Lu in P63/mmc, +2% uniaxial strain along [0001]
functional: DFT-PBEsol
remark: without LO-TO splitting
top optical phonon: 117 cm⁻¹

ScInAlN3 in P3m1
functional: DFT (LDA)
remark: without LO-TO splitting
top optical phonon: 677 cm⁻¹

MgBeSe2 in P3m1
functional: DFT-PBEsol
remark: without LO-TO splitting
top optical phonon: 508 cm⁻¹

B2 MgAg in Pm-3m, No. 221
functional: DFT-r2SCAN
remark: without LO-TO splitting
top optical phonon: 205 cm⁻¹

AgMgPdSn in F-43m, on the lattice of LiMgPdSn
functional: DFT-PBEsol
remark: without LO-TO splitting
top optical phonon: 247 cm⁻¹

rhombohedral NaInO2 in R-3m, No. 166, [0001] axis strained uniaxially by -0.5%
functional: DFT-PBEsol
remark: without LO-TO splitting
top optical phonon: 475 cm⁻¹

L21 ScAu2Al
functional: DFT-PBEsol
remark: without LO-TO splitting
top optical phonon: 238 cm⁻¹

zincblende ZnS, +1.5% isotropic strain within the (001) plane
functional: DFT-PBEsol
remark: without LO-TO splitting
top optical phonon: 275 cm⁻¹
experiment: unstrained ZnS (F-43m): highest zone-centre phonon 278 cm⁻¹ (at 16 K, by Raman scattering)

tetragonal RuIrGeV in P4mm, No. 99
functional: DFT-PBEsol
remark: without LO-TO splitting
top optical phonon: 299 cm⁻¹

Ga3N2As in I-4m2
functional: PET-OMAD-S (machine-learned potential)
remark: without LO-TO splitting
top optical phonon: 552 cm⁻¹

3R-CuInO2
functional: PET-OMAD-S (machine-learned potential)
remark: without LO-TO splitting
top optical phonon: 651 cm⁻¹
experiment: highest zone-centre phonon 678 cm⁻¹ (3-layer polytype, powder, Raman)

trigonal HfSiC2 in P3m1, No. 156
functional: DFT-PBEsol
remark: without LO-TO splitting
top optical phonon: 781 cm⁻¹

tetragonal HfTi2N3 in I4/mmm, No. 139
functional: PET-OMat-S (machine-learned potential)
remark: without LO-TO splitting
top optical phonon: 587 cm⁻¹

cubic Be5Co in F-43m, No. 216
functional: DFT-PBEsol
remark: without LO-TO splitting
top optical phonon: 994 cm⁻¹

hexagonal HfTaN2 in P-6m2, No. 187
functional: PET-OMAD-S (machine-learned potential)
remark: without LO-TO splitting
top optical phonon: 648 cm⁻¹

hexagonal Ta2MoN3 in P-6m2, No. 187
functional: DFT-r2SCAN
remark: without LO-TO splitting
top optical phonon: 605 cm⁻¹